Simulation summary

| Formula | Space group | Case | Functional | Result | experiment |
|---|---|---|---|---|---|
| TaNb3W2C3 | P3m1, no. 156 | neutral antisite Nb on the Ta sublattice (Nb_Ta), relative to the pure elements, supercell of 36 atoms | r2SCAN | defect formation energy 0.2 eV | - |
| AgAlO2 | Pna21 | Pb substituting for Ag, 1 in 8 | r2SCAN | substitution energy -0.2 eV | - |
| NaCrSe2 | R3m, no. 160 | - | HSE06 | magnetic moment 0.8 μ_B/atom | NaCrSe2 (R-3m): saturation moment per atom 0.75 μB (single crystal, in a saturating field, 2 K, SQUID magnetometry) |
| Ca2WO5(001) | C2, no. 5 | film 21.5 angstroms in thickness | BEEF-vdW | theoretical direct band gap 3.725 eV | - |
| K2MgZrSeS3 | Pm | - | PET-MAD-S 1.6 (machine-learned potential) | bulk modulus K 48 GPa | - |
| AuBi(10-10) | P6_3/mmc, no. 194 | film 11.9 angstroms in thickness | r2SCAN | γ_surf 0.4 J m-2 | - |
| MgYAu4Zn2 | R-3m, no. 166 | - | PBEsol | lowest zone-center optical phonon frequency (negative if imaginary) 54.40 cm-1 | - |
| ScCu4ZnAl2 | P4/mmm, no. 123 | Cd replacing Al (Cd_Al) (8-fold site), 1 out of 8 | BEEF-vdW | DOS within ~0.4 eV of E_F 0.392 states/eV per atom | - |
| V3W3N4 | P4mm, no. 99 | neutral vacancy on the W sublattice (v_W) (site 3 of 3), relative to the pure elements, supercell of 40 atoms | PBEsol | defect formation energy -0.3 eV | - |
| Ba3Sr3AgZn2 | P31m | In substituting for Zn, 1 in 6 | PBEsol | substitution energy -0.7 eV | - |
| CaMgTl2Al | F222, no. 22 | - | r2SCAN | lattice parameter along the a axis 6.341 Å; lattice constant b 6.348 Å; lattice parameter c 12.65 Å; crystallographic density D_x 6.525 g/cm^3; mean nearest-neighbour distance 2.958 Å; average distance from Mg to its 8 nearest neighbors 2.999 Å | - |
| RuIn3(100) | Pnma, no. 62 | film 7.3 angstroms in thickness | r2SCAN | γ_surf 1.3 J m-2 | - |